[PBEsol] tetragonal B₄Fe₄PdPt (space group P4/m), spins alternating (001) planes: unit-cell edge length a = 5.550 Å, c = 3.071 Å, mass density = 9.973 g cm⁻³, mean nearest-neighbour (NN) spacing = 2.036 Å
[MACE-MPA-0 (machine-learned potential)] cubic CeSn (space group Pm3̄m): ΔE_f = -0.51 eV per atom
[PBEsol] orthorhombic Co₃Ir₃TaW (space group Amm2), at 20 GPa: D(E) averaged from about 0.2 eV below to about 0.2 eV above E_F = 0.637 states/eV per atom, largest atomic spin magnetic moment = 0.000 μB
[HSE06] rhombohedral NaO₆ScTi₂ (space group R3), on the lattice of NaScPb2O6 (remark: doubtful): effective mass of electrons = 2.47 m_e
[PBEsol] tetragonal CuGa₈MnRh₆ (space group I4/mmm): mass density = 10.05 g cm⁻³, mean nearest-neighbour (NN) spacing = 2.567 Å, unit-cell edge length a = 4.167 Å, c = 24.62 Å, average distance from the Mn site to its 8 nearest neighbors = 2.585 Å
[PBEsol+D3(BJ)] orthorhombic sulfur(IV) oxide (SO₂) (space group Aea2), at 2 GPa: calculated VBM–CBM gap = 2.47 eV
[r2SCAN] monoclinic Hg₂MgMn₃Te₆ (space group C2): calculated VBM–CBM gap = 0.70 eV
[MACE-MPA-0 (machine-learned potential)] SnC2N2Se2 (space group P-1) (remark: doubtful: it includes the strain energy of another functional's geometry): ΔE_f = 0.19 eV per atom
[PBEsol] orthorhombic Fe₃PdPt₂ (space group Imma), spins alternating (110) planes: D(E) averaged from about 0.4 eV below to about 0.4 eV above E_F = 1.211 states/eV per atom, largest atomic spin magnetic moment = 2.847 μB, total energy with respect to the ferromagnetically initialised solution = 70.32 meV per Fe atom
[r2SCAN] monoclinic AsGaIn₅N₅ (space group Cm), +1% biaxial strain in the (001) plane: D(E) averaged from about 0.4 eV below to about 0.4 eV above E_F = 0.061 states/eV per atom, energy difference ΔE with respect to the unstrained lattice = 1.811 meV atom⁻¹, mean in-plane stress (negative in compression) = 1.810 GPa
[HSE06+D3(BJ)] Bi3S4 (space group R-3m), -1.6% biaxial strain in the (0001) plane: calculated VBM–CBM gap = 0.00 eV
[HSE06+D3(BJ)] triclinic C₁₀H₆Cl₂N₂O₄ (space group P1̄): calculated VBM–CBM gap = 2.42 eV
[HSE06+D3] monoclinic C₄H₄N₈O₂ (space group P2₁/c): atomic volume = 10.1 Å³/atom [lab value: volume 10.03 Å³/atom (153 K, diffraction)]
[PET-OMAD-S+D3(BJ) (machine-learned potential)] monoclinic As₄Ca (space group P2₁/c) (remark: without LO-TO splitting): highest Γ-point phonon frequency = 273 cm^-1
[r2SCAN] orthorhombic AlPbZnZr (space group Pmmm): atomic volume = 19.6 Å³/atom
[optPBE-vdW] C3S8 (space group P-1), at 3 GPa: atomic volume = 18.5 Å³/atom [lab value: C3S8 (P-1) at ambient pressure: volume 20.98 Å³/atom (diffraction)]
[OFR2] monoclinic CuGeP₃Si (space group Cm): D(E) averaged from about 0.4 eV below to about 0.4 eV above E_F = 0.196 states/eV per atom
[LDA] hexagonal Co₃Sc₂Si (space group P6₃/mmc): calculated VBM–CBM gap = 0.00 eV
[r2SCAN+rVV10] trigonal Al₅GaN₅Sb (space group P3m1), +2.25% biaxial strain in the (0001) plane, other dimensions held: D(E) averaged from about 0.4 eV below to about 0.4 eV above E_F = 0.094 states/eV per atom, mean in-plane stress (negative in compression) = 8.006 GPa
[r2SCAN] cubic GaHfPdRu (space group F4̄3m): mass density = 12.10 g cm⁻³, mean nearest-neighbour (NN) spacing = 2.728 Å, unit-cell edge length a = 6.300 Å, average distance from the Ru site to its 8 nearest neighbors = 2.728 Å
[r2SCAN-L] rhombohedral Cr₂GeMnS₆ (space group R3), R3 order with 38% unlike pairs: magnetic moment per atom = 1.03 Bohr magnetons per atom
[PBEsol] tetragonal AgAsCu₂Se₄ (space group P4̄2m): R at 589 nm = 50.94 %, optical constant n at 589 nm = 2.999, extinction coefficient at 589 nm = 2.909, optical constant n at 193 nm = 1.675, extinction coefficient at 193 nm = 2.164
[r2SCAN] rhombohedral Sc₂SeTe (space group R3m), R3m order with 40% unlike pairs: atomic volume = 22.8 Å³/atom
[PBEsol+SOC] rhombohedral SnU (space group R3̄m), +1.6% uniaxial strain along [0001]: D(E) averaged from about 0.2 eV below to about 0.2 eV above E_F = 2.359 states/eV per atom, largest atomic spin magnetic moment = 1.651 μB, highest atom-resolved orbital moment m_L in absolute value = 0.793 μB
[SCAN] monoclinic Al₄As₂GaInP₄ (space group Cm): effective mass of electrons = 0.33 m_e
[r2SCAN+SOC] MgPdGa (space group P21/c) (remark: doubtful: it includes the strain energy of another functional's geometry): ΔE_f = -0.52 eV per atom
[AM05] tetragonal AlGaNi₄Ti₂ (space group P4/mmm) (remark: doubtful: it relaxed to a cell whose proportions differ from the given one's by over 8%): ΔE_f = -0.48 eV per atom
[GLLB-SC] orthorhombic cadmium diphosphide: effective mass of electrons = 0.54 m_e
[HSE03] hexagonal Bi₂Mn₆Ni (space group P6̄2m), -3% biaxial strain in the (10-10) plane, other dimensions held (remark: doubtful): spin polarisation in the vicinity of the Fermi level = 13.46 %
[PBEsol] monoclinic strontium nitride (Sr₃N₂) (space group C2/m): calculated VBM–CBM gap = 0.72 eV
[PBEsol+DMFT] trigonal CuF₆InRb (space group P312): calculated VBM–CBM gap = 6.38 eV
[PBEsol] cubic CsN₄RbV₂ (space group F4̄3m), -2.4% biaxial strain in the (001) plane: atomic volume = 17.3 Å³/atom